DFT results

DFT-PBE gives NiPd (P63/mmc) a cell volume per atom of 13 Å^3/atom.

DFT-PBE predicts that Cr₃MnSi₄ (R3, No. 146) (remark: doubtful) has a cell volume per atom of 12 Å^3/atom.

DFT (LDA) predicts that rutile HfO₂ (P4₂/mnm, No. 136) has a cell volume per atom of 12 Å^3/atom. Experiment gives HfO2 (P21/c) a volume of 11.53 Å³/atom (diffraction).

PET-OMat-S (machine-learned potential) gives LiMn₄O₈ (R-3m, No. 166) a cell volume per atom of 12 Å^3/atom. Experiment gives LiMn4O8 (P213) a volume of 10.42 Å³/atom (293 K, diffraction).

DFT-PBEsol predicts that Na₄AgF₃Br₂ (Immm, No. 71) ([010] axis strained uniaxially by -1%) has a cell volume per atom of 18 Å^3/atom.

DFT (LDA) gives NiAs-type CoSb a cell volume per atom of 16 Å^3/atom. Experiment gives it a volume of 16.79 Å³/atom (diffraction).

DFT-PBEsol predicts that La₂Ni₂GaAs (Imm2, No. 44) (+1.5% equibiaxial strain in (001)) has a cell volume per atom of 21 Å^3/atom.

rev-vdW-DF2 predicts that Y₆AlGaC₂ (Fm-3m, No. 225) has a cell volume per atom of 23 Å^3/atom.

GFN1-xTB (tight binding) gives WMo₃S₃Se₅ (P3m1, No. 156) (-1.5% equibiaxial strain in (0001)) (remark: doubtful: it relaxed to a cell whose proportions differ from the given one's by over 8%) a cell volume per atom of 18 Å^3/atom.

DFT-r2SCAN gives Na₂PdAs₂ (Cmcm, No. 63) a cell volume per atom of 23 Å^3/atom.

PET-MAD-S 1.6 (machine-learned potential) predicts that ordered Hf₀.₅Ti₀.₅O₂ (P2₁/c, No. 14) has a cell volume per atom of 11 Å^3/atom.

PET-MAD-S 1.6 (machine-learned potential) gives double perovskite Cs₂AgInBr₆ (Fm-3m, No. 225) (P = 3 GPa) a cell volume per atom of 31 Å^3/atom.